First-principles data

Formula  Symmetry  System  experimental value  Method  Volume [Å³/atom]
C3 Hf2 N1 Zr2  R3m  +3% uniaxial strain parallel to [0001]  -  LDA  12
Mn2 Ni5 Pt1  Pmmm  -1% uniaxial strain parallel to [100]  -  GGA-PBEsol  11
As2 Ga1 In6 P5  I4mm  +2.4% biaxial strain parallel to (001)  -  PET-OMat-S (machine-learned potential)  23
As1 Br1 W1  P-6m2  at p = 2 GPa  -  rev-vdW-DF2  19
hexagonal yttrium disilicide  -  +1% biaxial strain parallel to (0001)  unstrained YSi2 (P6/mmm): volume 17.53 Å³/atom (diffraction)  LDA  18
NbWTi2O8  P2/m  -1% biaxial strain in the (010) plane  -  GGA-PBEsol  11
As1 Ga1 P1 Sb1  Pmm2  -  -  GGA-PBE  27
Ge3 Ir2 Ni2 Si1  Pm  -  -  PET-OMAD-S (machine-learned potential)  14